DFT results

Compound & Space group & Case & Method & Remark & Magnetic moment [μB/atom] & experiment \\
\hline
Sr₅Mn₂BiO₁₀ & I4/mmm & - & r2SCAN & - & 0.39 & - \\
Fe3NiN & Pm-3m & +1.5% uniaxial strain along [110], other dimensions held & BLYP & - & 1.58 & unstrained Fe3NiN (Pm-3m): saturation moment per atom = 1.43 μB (powder) \\
Pb₂FeNbO₆ & P4/mmm & - & LAK & not the ground state & 0.50 & - \\
Zn₂Mn₃O₈ & C2/m & - & r2SCAN & - & 0.69 & - \\